{"compound": "HfTa3C3Si", "space_group": "R3m", "method": "DFT-LDA", "DOS within ~0.2 eV of EF [states/eV per atom]": 0.466}
{"compound": "C2H6Zn", "space_group": "P21/c", "system": "4 GPa", "method": "r²SCAN+D3(BJ)", "minimum optical phonon frequency ω_min at the Γ point (imaginary modes negative) [cm-1]": 71.31}
{"compound": "C40 CrSi2", "space_group": "P6222", "system": "+1.5% biaxial strain in (0001), no Poisson relaxation", "method": "LC-ωPBE", "calculated minimum direct band gap [eV]": 6.096, "lab value": "unstrained CrSi2 (P6222): smallest direct gap 0.67 eV (optical absorption)"}
{"compound": "AgCu2Al3In", "space_group": "Amm2", "method": "HSE", "formation enthalpy [eV per atom]": 0.0}
{"compound": "WSSe", "space_group": "P-6m2", "system": "-1% biaxial strain in the (0001) plane", "method": "HSE", "calculated band gap [eV]": 1.4, "lab value": "WSSe (P3m1): optical gap 1.9 eV (film, 1 layer, 0 K, photoluminescence)"}
{"compound": "ordered Ba0.5Sr0.5FeO3", "space_group": "P4/mmm", "system": "[001], [100] shear strain component = +2.25%", "method": "vdW-DF", "DOS within ~0.2 eV of EF [states/eV per atom]": 0.222, "maximum local spin moment [μB]": 2.912}
{"compound": "Sc-Ru-Pt compound Sc3Ru2Pt", "space_group": "P4/mmm", "method": "MACE-MPA-0 (machine-learned potential)", "elastic tensor component C44 [GPa]": 55.17, "Poisson's ratio (Voigt–Reuss–Hill average)": 0.303, "longitudinal wave speed cL in a polycrystal [km s⁻¹]": 5.207, "polycrystalline shear wave velocity [km s⁻¹]": 2.765, "Debye temperature ΘD from the average sound velocity [K]": 358.9}
{"compound": "S", "space_group": "C2/c", "method": "DD-RSH-CAM", "calculated minimum direct band gap [eV]": 3.545}
{"compound": "MgSiN2", "space_group": "Cm", "system": "using the MgGeN2 cell parameters", "method": "r²SCAN", "remark": "doubtful", "hole eff. mass (directional harmonic avg.) [mₑ]": 1.462}
{"compound": "CaZnAsI", "space_group": "R-3m", "system": "+1.8% shear strain between [1-100] and [0001]", "method": "DFT-LDA", "hole eff. mass (directional harmonic avg.) [mₑ]": 0.276, "strain-induced change in total energy [meV/atom]": 0.244, "shear stress component [GPa]": 0.157}
{"compound": "Zr-V-Fe compound Zr2VFe3", "space_group": "R-3m", "system": "parallel spins", "method": "TM", "DOS within ~0.2 eV of EF [states/eV per atom]": 0.897, "electron spin polarization in an energy window around EF [%]": -23.55, "maximum local spin moment [μB]": 0.995}
{"compound": "Hf-Cr-Zn compound HfCr4Zn3", "space_group": "P4/mmm", "method": "PBEsol+DMFT", "remark": "not the ground state", "calculated band gap [eV]": 0.0}
{"compound": "Nb7Ru", "space_group": "I4/mmm", "method": "HSE", "bulk modulus K [GPa]": 203}
{"compound": "La4AsTe3", "space_group": "Cmmm", "method": "MN15-L", "calculated band gap [eV]": 0.0}
{"compound": "MgCdZn2O4", "space_group": "R3m", "system": "+3% biaxial strain in the (11-20) plane, other dimensions held", "method": "r²SCAN", "average distance from each atom to its closest neighbor [Å]": 2.027, "shortest center-to-vertex distance in the O coordination polyhedron [Å]": 1.980, "distance from oxygen to the furthest atom in its first coordination sphere [Å]": 2.264}
{"compound": "CuIn2BiSe2", "space_group": "I-4m2", "method": "r²SCAN", "elastic tensor component C44 [GPa]": 22.29, "Poisson's ratio (Voigt–Reuss–Hill average)": 0.338, "longitudinal wave speed cL in a polycrystal [km s⁻¹]": 3.401, "polycrystalline shear wave velocity [km s⁻¹]": 1.681, "Debye temperature ΘD from the average sound velocity [K]": 183.1}